First-principles data

Task: estimate the SevenNet-0 (machine-learned potential) result for the (110) surface of NbP [I41md] (8.2 Å film).
Answer: surface energy 1.64 J/m²

Task: estimate the PBE+D3 result for MgO(001) surface (12.6 Å film).
Answer: surface energy 1.41 J/m²
Experimentally, the (001) surface of MgO (Fm-3m) has a surface energy of 1.2 J/m² (rock-salt, (001) face).

Task: estimate the DFT (PBEsol) result for the Li$_{i}^{0}$ defect in novgorodovaite (CaCH$_2$O$_3$Cl) (32-atom cell).
Answer: net spin moment of the cell 1 μB and largest spin moment on one atom 0.152 μB

Q: What does DFT (PBEsol) give for ordered GaP$_{0.5}$As$_{0.5}$ [Cm]?
A: The highest zone-centre vibration of the computed cell is 359.2 cm⁻¹.

Task: estimate the PET-OMat-S (machine-learned potential) result for PdAu$_4$ [C2/m].
Answer: shear modulus (Hill average) 20.46 GPa and Young's modulus (Hill average) 58.57 GPa

Q: What does DFT (PBEsol) give for BaSrLiReO$_6$ [F-43m]?
A: The formation energy is -2.44 eV per atom.

Task: estimate the RPBE result for InN(11-20) surface (3.5 Å film).
Answer: ionization potential 5.26 eV

Q: What does DFT (PBEsol) give for CoAg(11-20) surface [R-3m] (8.0 Å film)?
A: The net magnetic moment is 0.83 μB per atom.

Q: What does DFT (PBE) give for the (001) surface of HfZrO4 [P-421m] (19.3 Å film) (remark: doubtful: it includes the strain energy of another functional's geometry)?
A: The surface energy is 1.65 J/m².

Task: estimate the DFT (PBEsol) result for the Pt$_{Mo}$ defect in Mo (1 in 32).
Answer: density of states within about 0.4 eV of the Fermi level 0.698 states/eV per atom

Q: What does PET-MAD-S 1.6 (machine-learned potential) give for the In$_{Ga}^{0}$ defect in InGaBAs$_3$ [P3m1] (24-atom cell, from the pure elements)?
A: The formation energy is 0.62 eV.

Q: What does MACE-MPA-0 (machine-learned potential) give for the (010) surface of ZrSiN2O [Cc] (8.6 Å film)?
A: The surface energy is 1.27 J/m².

Q: What does DFT (r2SCAN) give for Ba2MoWO8 [I-4]?
A: The volume is 16.8 Å³ per atom.

Task: estimate the vdW-DF2 result for the (010) surface of ScInN2 [C2/m] (6.5 Å film) (remark: doubtful: it includes the strain energy of another functional's geometry).
Answer: surface energy 1.73 J/m²

Q: What does TPSS give for the Pd$_{Cu}$ defect in stannite Cu$_2$CdSnTe$_4$ (1 in 8)?
A: The computed gap between filled and empty levels is 0.000 eV.

Task: estimate the DFT (r2SCAN) result for W3Re [Immm].
Answer: lattice constant a 3.151 Å, lattice constant b 4.461 Å, lattice constant c 8.921 Å, density 19.54 g/cm³, mean distance to the nearest neighbour 2.718 Å and shortest distance between two atoms 2.714 Å

Q: What does DFT (r2SCAN) give for a neutral Na vacancy (site 1 of 3) in Na14Mn2O9 [P-3] (25-atom cell, from the pure elements)?
A: The formation energy is 0.79 eV.

Q: What does optB86b-vdW give for a free-standing 2D crystal of TaSnS$_2$Se$_2$ [Pm] (2 layers)?
A: The density of states within about 0.2 eV of the Fermi level is 0.409 states/eV per atom.

Q: What does HSE06@PBE give for Mg$_2$ZnS$_3$ [Immm]?
A: The computed widest gap near the Fermi level is 2.383 eV and the computed gap between filled and empty levels is 2.383 eV.

Task: estimate the SevenNet-l3i5 (machine-learned potential) result for the Vac$_{Cr}^{0}$ defect in FeCr$_2$S$_4$ [Fd-3m] (28-atom cell, from the pure elements).
Answer: formation energy 2.16 eV

Q: What does hybrid DFT (HSE06) give for the Se$_{I}$ defect in vacancy-ordered double perovskite Rb$_2$PtI$_6$ (1 in 24) (remark: doubtful)?
A: The computed widest gap near the Fermi level is 0.450 eV and the computed gap between filled and empty levels is 0.450 eV.
In the lab, undoped Rb2PtI6 (Fm-3m) shows a band gap of 1.33 eV (powder).

Q: What does r²SCAN+rVV10 give for MoSTe [P3m1]?
A: The density of states within about 0.4 eV of the Fermi level is 0.090 states/eV per atom.

Task: estimate the DFT (r2SCAN) result for VC(11-20) surface [P-6m2] (8.4 Å film).
Answer: net magnetic moment 0.27 μB per atom

Q: What does DFT (PBEsol) give for Zr substituting for Ti in Be4TiV [F-43m] (25% Zr)?
A: The density of states within about 0.4 eV of the Fermi level is 0.626 states/eV per atom, the spin polarisation near the Fermi level is -32.63 %, the net spin moment of the cell is 8.972 μB and the largest spin moment on one atom is 1.339 μB.